Calculated properties

We ran DFT-PBE on rocksalt SnTe (Fm$\bar{3}$m) and found that its cell volume per atom is 33 Å³ per atom. In experiments on it, the volume is 31.11 Å³/atom (diffraction).
When MoAsBr (R3m) (at 1 GPa) is calculated with r²SCAN+rVV10, the cell volume per atom is 20 Å³ per atom.
When GeBiSbSe$_4$ (R3m) is calculated with r²SCAN+rVV10, the cell volume per atom is 27 Å³ per atom.
When MgZn$_3$O$_4$ (P3m1) (-2.25% biaxial strain in the (10-10) plane) is calculated with rigid-ion Morse (force field), the cell volume per atom is 12 Å³ per atom.
We ran BLYP on KLaTi$_2$O$_6$ (Fm$\bar{3}$m) and found that its cell volume per atom is 13 Å³ per atom.
When NaAgLi$_2$H$_8$N$_4$ (C2) is calculated with DFT-PBEsol, the cell volume per atom is 10 Å³ per atom.
When Au$_4$In$_7$Sb (Amm2) (at 4 GPa) is calculated with DFT-PBEsol, the cell volume per atom is 22 Å³ per atom.
We ran DFT-r2SCAN on LaTiO$_3$ (P3m1) and found that its cell volume per atom is 13 Å³ per atom. When LaTiO3 (Pm-3m) is measured, the volume is 12.05 Å³/atom (diffraction).